## tetragonal La5TiIn2N2 in No. 139
DFT (PBEsol) results
elastic stiffness c44: 50.32 GPa
Poisson's ratio (Hill): 0.259
vL (polycrystal): 4.463 km/s
transverse sound velocity vt of the polycrystalline aggregate: 2.546 km/s
Debye temperature (elastic): 292.7 K

## MgZn5O6 in P31m
PET-MAD-S 1.6+D3(BJ) (machine-learned potential) results
elastic stiffness c44: 38.84 GPa
Poisson's ratio (Hill): 0.372
vL (polycrystal): 6.160 km/s
transverse sound velocity vt of the polycrystalline aggregate: 2.785 km/s
Debye temperature (elastic): 412.0 K

## hexagonal Na2LiSb in No. 194
PET-MAD-S 1.6+D3(BJ) (machine-learned potential) results
elastic stiffness c44: 14.78 GPa
Poisson's ratio (Hill): 0.176
vL (polycrystal): 4.175 km/s
transverse sound velocity vt of the polycrystalline aggregate: 2.618 km/s
Debye temperature (elastic): 294.3 K

## cubic SrLaAgSn in No. 216
HSE06 hybrid DFT results
elastic stiffness c44: 27.30 GPa
Poisson's ratio (Hill): 0.265
vL (polycrystal): 3.538 km/s
transverse sound velocity vt of the polycrystalline aggregate: 2.001 km/s
Debye temperature (elastic): 212.1 K

## BaMgAu2Al2 in P-3m1
PET-MAD-S 1.6 (machine-learned potential) results
elastic stiffness c44: 20.40 GPa
Poisson's ratio (Hill): 0.297
vL (polycrystal): 3.812 km/s
transverse sound velocity vt of the polycrystalline aggregate: 2.047 km/s
Debye temperature (elastic): 239.2 K

## Mn2GaB6 in R-3m
PET-OMat-S (machine-learned potential) results
elastic stiffness c44: 44.66 GPa
Poisson's ratio (Hill): 0.307
vL (polycrystal): 7.613 km/s
transverse sound velocity vt of the polycrystalline aggregate: 4.020 km/s
Debye temperature (elastic): 658.0 K

## rhombohedral SrMgCu2 in No. 160
SevenNet-l3i5 (machine-learned potential) results
elastic stiffness c44: 9.98 GPa
Poisson's ratio (Hill): 0.318
vL (polycrystal): 3.567 km/s
transverse sound velocity vt of the polycrystalline aggregate: 1.843 km/s
Debye temperature (elastic): 215.3 K

## rhombohedral HgMg4SSe4 in No. 160
PET-OMAD-S (machine-learned potential) results
elastic stiffness c44: 10.41 GPa
Poisson's ratio (Hill): 0.381
vL (polycrystal): 3.955 km/s
transverse sound velocity vt of the polycrystalline aggregate: 1.735 km/s
Debye temperature (elastic): 197.1 K

## trigonal BaSrAg2Sb2 in No. 164
PET-OMAD-S (machine-learned potential) results
elastic stiffness c44: 24.94 GPa
Poisson's ratio (Hill): 0.239
vL (polycrystal): 3.485 km/s
transverse sound velocity vt of the polycrystalline aggregate: 2.040 km/s
Debye temperature (elastic): 219.6 K

## BeCu2PbSe4 in I-42m
PET-OMAD-S (machine-learned potential) results
elastic stiffness c44: 32.18 GPa
Poisson's ratio (Hill): 0.338
vL (polycrystal): 3.771 km/s
transverse sound velocity vt of the polycrystalline aggregate: 1.866 km/s
Debye temperature (elastic): 223.7 K

## FrCsAgScCl6 in F-43m
DFT (PBEsol) results
elastic stiffness c44: 12.00 GPa
Poisson's ratio (Hill): 0.341
vL (polycrystal): 3.310 km/s
transverse sound velocity vt of the polycrystalline aggregate: 1.626 km/s
Debye temperature (elastic): 179.7 K

## tetragonal MgLaMn2Al in No. 119
PET-OMat-S (machine-learned potential) results
remark: doubtful: it relaxed to a cell whose proportions differ from the given one's by over 8%
elastic stiffness c44: 35.67 GPa
Poisson's ratio (Hill): 0.288
vL (polycrystal): 4.343 km/s
transverse sound velocity vt of the polycrystalline aggregate: 2.370 km/s
Debye temperature (elastic): 285.6 K

## hexagonal LaIrNi in No. 187
PET-OMat-S (machine-learned potential) results
elastic stiffness c44: 23.42 GPa
Poisson's ratio (Hill): 0.356
vL (polycrystal): 3.873 km/s
transverse sound velocity vt of the polycrystalline aggregate: 1.829 km/s
Debye temperature (elastic): 223.4 K

## tetragonal tantalum diboride (TaB2) in No. 141
MACE-MPA-0 (machine-learned potential) results
elastic stiffness c44: 282.2 GPa
Poisson's ratio (Hill): 0.192
vL (polycrystal): 7.363 km/s
transverse sound velocity vt of the polycrystalline aggregate: 4.548 km/s
Debye temperature (elastic): 715.2 K
measured: TaB2 (P6/mmm): Debye temperature = 452 K (calorimetric, low temperature, acoustic modes only convention, low-temperature heat capacity)

## tetragonal rubidium lithium molybdate (RbLiMoO4) in No. 82
PET-OMat-S+D3(BJ) (machine-learned potential) results
elastic stiffness c44: 8.15 GPa
Poisson's ratio (Hill): 0.271
vL (polycrystal): 3.461 km/s
transverse sound velocity vt of the polycrystalline aggregate: 1.940 km/s
Debye temperature (elastic): 243.5 K

## tetragonal YOsGe3 in No. 107
PET-OMat-S (machine-learned potential) results
elastic stiffness c44: 30.61 GPa
Poisson's ratio (Hill): 0.355
vL (polycrystal): 4.192 km/s
transverse sound velocity vt of the polycrystalline aggregate: 1.988 km/s
Debye temperature (elastic): 246.8 K

## Os in P63/mmc
DFT (PBEsol) results
elastic stiffness c44: 279.0 GPa
maximum zone-centre vibrational frequency of the computational cell: 224.1 cm^-1
Poisson's ratio (Hill): 0.242
vL (polycrystal): 5.987 km/s
transverse sound velocity vt of the polycrystalline aggregate: 3.493 km/s
Debye temperature (elastic): 479.7 K
measured: C44 = 270 GPa (single crystal), Poisson's ratio = 0.25 (hcp), longitudinal speed of sound = 5750 m/s (polycrystal, 293 K), transverse speed of sound = 3.34 km/s (hcp), Debye temperature = 467 K (compiled low-temperature limit)

## BaScGaTe4 in P-42m
MACE-MPA-0 (machine-learned potential) results
elastic stiffness c44: 11.94 GPa
Poisson's ratio (Hill): 0.254
vL (polycrystal): 2.722 km/s
transverse sound velocity vt of the polycrystalline aggregate: 1.564 km/s
Debye temperature (elastic): 153.7 K

## Mg3PtCu2 in P4/mmm
MACE-MPA-0 (machine-learned potential) results
remark: doubtful: the cell is unstable against strain in DFT
elastic stiffness c44: 58.77 GPa
Poisson's ratio (Hill): 0.338

## hexagonal YCu2Al3 in No. 191
PET-OMat-S (machine-learned potential) results
elastic stiffness c44: 74.27 GPa
Poisson's ratio (Hill): 0.223
vL (polycrystal): 6.050 km/s
transverse sound velocity vt of the polycrystalline aggregate: 3.610 km/s
Debye temperature (elastic): 464.8 K

## tetragonal LaAuZn2Sn in No. 107
PET-MAD-S 1.6 (machine-learned potential) results
elastic stiffness c44: 30.85 GPa
Poisson's ratio (Hill): 0.360
vL (polycrystal): 3.587 km/s
transverse sound velocity vt of the polycrystalline aggregate: 1.679 km/s
Debye temperature (elastic): 201.3 K

## Fe4Co5 in I4/mmm
r2SCAN meta-GGA results
remark: doubtful: it relaxed to a cell whose proportions differ from the given one's by over 8%
elastic stiffness c44: 76.43 GPa
maximum site-projected spin moment: 2.969 Bohr magnetons

## tetragonal Sc10CuAu in No. 139
PET-OMat-S (machine-learned potential) results
elastic stiffness c44: 38.74 GPa
Poisson's ratio (Hill): 0.317
vL (polycrystal): 4.468 km/s
transverse sound velocity vt of the polycrystalline aggregate: 2.312 km/s
Debye temperature (elastic): 271.9 K

## trigonal ordered Cd0.625Hg0.375S in No. 156
PET-MAD-S 1.6+D3(BJ) (machine-learned potential) results
elastic stiffness c44: 10.45 GPa
Poisson's ratio (Hill): 0.400
vL (polycrystal): 3.660 km/s
transverse sound velocity vt of the polycrystalline aggregate: 1.494 km/s
Debye temperature (elastic): 171.6 K